{"formula": "Ti₂Ni₂Sn", "sg": "#136", "case": "neutral Sn vacancy (V_{Sn}), 40-atom cell, from the pure elements", "xc": "DFT-PBEsol", "formation energy E_f [eV]": 3.6}
{"formula": "HfSnS₄", "sg": "#164", "case": "Al-on-Sn substitution (Al_{Sn}), 25% Al", "xc": "HSE06+D3(BJ)", "remark": "doubtful", "total spin magnetic moment of the cell [μB]": 0.125, "maximum atom-resolved spin moment [μB]": 0.045}
{"formula": "Ga₃P₂As", "sg": "#12", "case": "neutral Ga vacancy (V_{Ga}) (next to 1 Ga and 3 P), 36-atom cell, from the pure elements", "xc": "WC", "remark": "doubtful: it includes the strain energy of another functional's geometry", "formation energy E_f [eV]": 2.9}
{"formula": "CdSn₃Se₄", "sg": "#123", "xc": "DFT-HSE06", "near-Fermi-level density of states (DOS, window half-width ≈ 0.2 eV) [states/eV per atom]": 0.047}
{"formula": "AuAl", "sg": "#140", "case": "Si-on-Al substitution (Si_{Al}), 1 in 16", "xc": "DFT-PBEsol", "substitution energy E_sub [eV]": 0.4}
{"formula": "PdAuAl4", "sg": "P4/mmm", "xc": "DFT-r2SCAN", "lattice parameter a [Å]": 4.189, "unit-cell edge length c [Å]": 6.029, "ρ_calc [g cm⁻³]": 6.455, "nearest-neighbor distance averaged over all atoms [Å]": 2.560, "shortest interatomic contact [Å]": 2.549}
{"formula": "MoNiCu₂", "sg": "#99", "case": "Pt-on-Ni substitution (Pt_{Ni}), 1 in 8", "xc": "DFT-HSE06", "near-Fermi-level density of states (DOS, window half-width ≈ 0.4 eV) [states/eV per atom]": 0.461}
{"formula": "imiterite (Ag₂HgS₂)", "case": "(010) surface plane, 11.8 Å film", "xc": "TASK", "electron affinity (EA) [eV]": 3.9}
{"formula": "MgSc₂Ir(110)", "sg": "#225", "case": "9.4 Å film", "xc": "DFT-HSE06", "calculated band gap [eV]": 0.0}
{"formula": "SrCa₂TeO₆", "sg": "#148", "case": "H-on-O substitution (H_{O}), 1 in 18", "xc": "DFT-r2SCAN", "total spin magnetic moment of the cell [μB]": 1, "maximum atom-resolved spin moment [μB]": 0.139}
{"formula": "Te2As2S", "sg": "R-3m", "xc": "r2SCAN+D3(BJ)", "formation enthalpy [eV atom⁻¹]": -0.1}
{"formula": "AgBrCl", "sg": "#8", "case": "2D sheet, 4 layers", "xc": "HISS", "remark": "doubtful", "work function φ [eV]": 7.0}
{"formula": "Y₃Cu₈Ga", "sg": "#8", "case": "Zn-on-Cu substitution (Zn_{Cu}) (site 2 of 4), 1 in 24", "xc": "DFT-PBEsol", "near-Fermi-level density of states (DOS, window half-width ≈ 0.4 eV) [states/eV per atom]": 0.537}
{"formula": "Bi₂Se₃", "sg": "#11", "xc": "DFT-HSE06", "formation enthalpy [eV atom⁻¹]": -0.4, "experimental value": "Bi2Se3 (R-3m): formation enthalpy -145.5 kJ/mol (298.15 K)"}
{"formula": "Ta₄AlSi(100)", "sg": "#97", "case": "6.2 Å film", "xc": "r2SCAN+SOC", "work function φ [eV]": 3.9}
{"formula": "CoNiCu₂(112̄0)", "sg": "#187", "case": "3.7 Å film", "xc": "HISS", "remark": "doubtful: the k-mesh, or the interpolation on it, may be too coarse", "work function φ [eV]": 4.3}
{"formula": "MnPd₂Sn", "sg": "#225", "case": "Ge-on-Sn substitution (Ge_{Sn}), 1 in 8", "xc": "DFT-PBEsol", "near-Fermi-level density of states (DOS, window half-width ≈ 0.4 eV) [states/eV per atom]": 0.481, "spin polarisation in the vicinity of the Fermi level [%]": -20.55, "total spin magnetic moment of the cell [μB]": 32.79, "maximum atom-resolved spin moment [μB]": 3.975}
{"formula": "CoPtNi₆", "sg": "#123", "case": "neutral Pt-on-Ni antisite (Pt_{Ni}) (next to 4 Co and 8 Ni), 32-atom cell, from the pure elements", "xc": "DFT-r2SCAN", "remark": "doubtful: it includes the strain energy of another functional's geometry", "formation energy E_f [eV]": -0.1}
{"formula": "LiHg₁₁Se₆Te₆", "sg": "#1", "case": "far pair", "xc": "BEEF-vdW", "calculated electronic gap between occupied and empty levels [eV]": 0.000}
{"formula": "Li3ClI2", "sg": "Imm2", "xc": "DFT-PBEsol", "directionally averaged hole effective mass (harmonic mean) [m0]": 1.050, "GH [GPa]": 5.90, "E_VRH [GPa]": 16.00, "Hill-averaged Poisson ratio": 0.356, "vL (polycrystal) [km/s]": 2.904}
{"formula": "ordered Na₀.₅Li₀.₅BeP(112̄0)", "sg": "#164", "case": "5.5 Å film", "xc": "MS1", "E_vac − E_VBM [eV]": 4.7}
{"formula": "HfSeTe", "sg": "Pm", "xc": "DFT (LDA)", "remark": "doubtful: it includes the strain energy of another functional's geometry", "formation enthalpy [eV atom⁻¹]": -1.1}
{"formula": "tetragonal PdS", "case": "Zn-on-Pd substitution (Zn_{Pd}) (site 3 of 3), 1 in 16", "xc": "DFT-HSE06", "substitution energy E_sub [eV]": 0.0}
{"formula": "SrTa2Nb2O6", "sg": "P4/mmm", "case": "Mo substituting for Ta, 1 in 6", "xc": "DFT-HSE06", "near-Fermi-level density of states (DOS, window half-width ≈ 0.4 eV) [states/eV per atom]": 0.121, "spin polarisation in the vicinity of the Fermi level [%]": -9.54, "total spin magnetic moment of the cell [μB]": 1.274, "maximum atom-resolved spin moment [μB]": 0.918}
{"formula": "TiPt₈", "sg": "#139", "xc": "DFT-PBEsol", "cell volume per atom [Å³/atom]": 15, "experimental value": "volume 14.96 Å³/atom (diffraction)"}
{"formula": "Hf₅ZnSb₃", "sg": "#193", "case": "In-on-Sb substitution (In_{Sb}), 8.33% In", "xc": "DFT-HSE06", "near-Fermi-level density of states (DOS, window half-width ≈ 0.4 eV) [states/eV per atom]": 0.379}
{"formula": "Hf₂CoN₂(001)", "sg": "#139", "case": "5.8 Å film", "xc": "DFT (LDA)", "net spin moment [μB per atom]": 0.1}
{"formula": "Ti₅VC₃N₃", "sg": "#6", "case": "neutral N vacancy (Vac_{N}) (next to 5 Ti and 1 V), 24-atom cell", "xc": "OFR2", "near-Fermi-level density of states (DOS, window half-width ≈ 0.4 eV) [states/eV per atom]": 0.369}
{"formula": "IrRh₃Cu₃", "sg": "#176", "xc": "DFT-r2SCAN", "lattice parameter a [Å]": 6.960, "unit-cell edge length c [Å]": 4.336, "ρ_calc [g cm⁻³]": 12.62, "nearest-neighbor distance averaged over all atoms [Å]": 2.569, "shortest interatomic contact [Å]": 2.518}
{"formula": "WP4", "sg": "C2/c", "case": "(001) surface, 8.1 Å film", "xc": "PET-MAD-S 1.6 (machine-learned potential)", "surface energy γ [J/m²]": 1.2}
{"formula": "NbMo₂Se₂Te₄", "sg": "#156", "case": "I-on-Te substitution (I_{Te}) (site 3 of 4), 1 in 16", "xc": "PET-OMat-S (machine-learned potential)", "remark": "doubtful: it includes the strain energy of another functional's geometry", "substitution energy E_sub [eV]": 0.7}
{"formula": "Mn8Co", "sg": "I4/mmm", "case": "(100) surface, 11.0 Å film", "xc": "DFT-PBEsol", "remark": "doubtful", "surface energy γ [J/m²]": 3.0}